Calculations on orthorhombic Cs3CdAs2 [Ibam] with the learned potential PET-MAD, at its own relaxed structure and not DFT's yield a volume in a learned potential, at its own relaxed structure of 40.62 Å³ per atom, a formation energy in a learned potential, at its own relaxed structures of -0.433 eV per atom and an energy above rivals in a learned potential, at its own relaxed structures of 131 meV per atom.
Calculations on Ba4CaPtTl2 [Fmmm] with the learned potential PET-MAD, at its own relaxed structure and not DFT's yield a volume in a learned potential, at its own relaxed structure of 39.12 Å³ per atom, a formation energy in a learned potential, at its own relaxed structures of -0.556 eV per atom and an energy above rivals in a learned potential, at its own relaxed structures of 44 meV per atom.
Calculations on triclinic Y3NCl6 [P-1] with the learned potential PET-MAD, at its own relaxed structure and not DFT's yield a volume in a learned potential, at its own relaxed structure of 27.38 Å³ per atom, a formation energy in a learned potential, at its own relaxed structures of -2.460 eV per atom and an energy above rivals in a learned potential, at its own relaxed structures of 76 meV per atom.
Calculations on orthorhombic KCd4As3 [Amm2] with the learned potential PET-MAD, at its own relaxed structure and not DFT's yield a volume in a learned potential, at its own relaxed structure of 27.36 Å³ per atom, a formation energy in a learned potential, at its own relaxed structures of -0.324 eV per atom and an energy above rivals in a learned potential, at its own relaxed structures of 29 meV per atom. As measured, KCd4As3 (R-3m) has a volume of 25.91 Å³/atom (200 K, diffraction).